First-principles data

Formula; Space group; Case; lab value; Method; Result
Ba2K2AsP; P-4m2; -; -; r²SCAN; "lowest zone-centre optic mode frequency (negative when imaginary) 58.83 cm^-1; relative permittivity εr (electronic contribution, averaged over directions) 5.495; long-wavelength refractive index n∞ averaged over polarisation directions 2.344"
PtN2O2; R-3m; -; -; r²SCAN+D3(BJ); lowest zone-centre optic mode frequency (negative when imaginary) 60.25 cm^-1
wurtzite gallium monophosphide; P6_3mc; -; GaP (F-43m): electronic permittivity 9.11, refractive index 3.31; r²SCAN; "lowest zone-centre optic mode frequency (negative when imaginary) 81.77 cm^-1; relative permittivity εr (electronic contribution, averaged over directions) 9.192; long-wavelength refractive index n∞ averaged over polarisation directions 3.032"
Mn8Pd; I4/mmm; -; -; PBEsol; lowest zone-centre optic mode frequency (negative when imaginary) 132.8 cm^-1
ScTiP2; R-3m; at 20 GPa; -; PBEsol; lowest zone-centre optic mode frequency (negative when imaginary) 265.4 cm^-1
CdSr2Sb2; Cmc2_1; -0.5% [001] uniaxial strain; -; r²SCAN; lowest zone-centre optic mode frequency (negative when imaginary) 52.17 cm^-1
GaAlIn2As2Sb2; Pm; -; -; PET-OMat-S (machine-learned potential); lowest zone-centre optic mode frequency (negative when imaginary) 43.69 cm^-1
In3N2As; P3m1; -; -; PET-OMAD-S (machine-learned potential); lowest zone-centre optic mode frequency (negative when imaginary) 44.16 cm^-1